Computed values

At the DFT (PBEsol) level, tin incorporated on the aluminum sublattice (site 2 of 3) in GaAl3O6 (space group No. 146) (x_Sn = 16.7%) shows a unit cell dimension a of 4.955 Å, a c-axis length of 13.26 Å, an average nearest-neighbor distance at the 6-coordinate dopant site of 2.209 Å and a relative change in volume per atom of 6.278 %.
According to PBE+D3(BJ), 1T-PtSe2 has a unit cell dimension a of 3.770 Å and a c-axis length of 4.833 Å. When PtSe2 (P-3m1) is measured, a = 3.728, c = 5.081 Å (Cd(OH)2 type, 293 K, X-ray powder diffraction).
At the rev-vdW-DF2 level, WMoSe2Te2 (space group Pm) shows a unit cell dimension a of 6.079 Å, a b-axis length of 3.399 Å, a c-axis length of 13.60 Å and an angle between the a and c axes of the conventional cell of 91.35 degrees.
At the PBE+D3(BJ) level, Sb substituting for Bi (site 2 of 3) in nevskite (BiSe) (space group P-3m1) (1 in 18) shows a unit cell dimension a of 4.204 Å, a c-axis length of 22.64 Å, an average nearest-neighbor distance at the 6-coordinate dopant site of 2.918 Å and a relative change in volume per atom of -0.459 %.
According to r2SCAN meta-GGA, Pd2SiGe (space group No. 26) has a unit cell dimension a of 3.497 Å, a b-axis length of 6.214 Å and a c-axis length of 5.697 Å.
According to DFT (PBEsol), arsenic incorporated on the sulfur sublattice (site 1 of 2) in Zn3S2Se (space group No. 4) (sublattice concentration 1/8) has a unit cell dimension a of 5.417 Å, a b-axis length of 5.427 Å, a c-axis length of 8.782 Å, an average nearest-neighbor distance at the 4-coordinate dopant site of 2.393 Å and a relative change in volume per atom of 1.073 %.
According to DFT (PBE), Co substituting for Cr in Sr3CrN3 (space group P63/m) (1 in 4) has a unit cell dimension a of 7.761 Å, a c-axis length of 5.271 Å, an average nearest-neighbor distance at the 3-coordinate dopant site of 1.773 Å and a relative change in volume per atom of -1.314 %.
At the r2SCAN meta-GGA level, V substituting for W (site 2 of 2) in WSiC2 (space group P3m1) (1 in 8) shows a unit cell dimension a of 3.101 Å, a c-axis length of 10.99 Å, an average nearest-neighbor distance at the 4-coordinate dopant site of 1.961 Å and a relative change in volume per atom of -0.634 %.
According to DFT (PBE), a 2D form of SrBi2O4 has a unit cell dimension a of 4.365 Å, a b-axis length of 6.542 Å, a mean nearest-neighbor separation of 2.143 Å, an out-of-plane distance between the outermost atoms of 6.450 Å and an average bond length from Sr to its 7 closest atoms of 2.660 Å.
At the DFT (PBE) level, PtGe2 (space group No. 58) shows a unit cell dimension a of 5.828 Å, a b-axis length of 6.267 Å, a c-axis length of 2.992 Å, a volumetric mass density of 10.34 g/cm³, a mean nearest-neighbor separation of 2.533 Å and a shortest interatomic contact of 2.533 Å. When it is measured, a = 5.779, b = 6.197, c = 2.914 Å (diffraction, on the paper's own axes).
According to r2SCAN meta-GGA, TiWMoC2 (space group No. 160) has a unit cell dimension a of 3.024 Å and a c-axis length of 22.12 Å.
At the DFT (PBE) level, Ni substituting for Ag in NaAgSc2Te2Se2 (space group P4/mmm) (1 in 4) shows a unit cell dimension a of 5.714 Å, a c-axis length of 5.863 Å, an average nearest-neighbor distance at the 6-coordinate dopant site of 2.695 Å and a relative change in volume per atom of -1.564 %.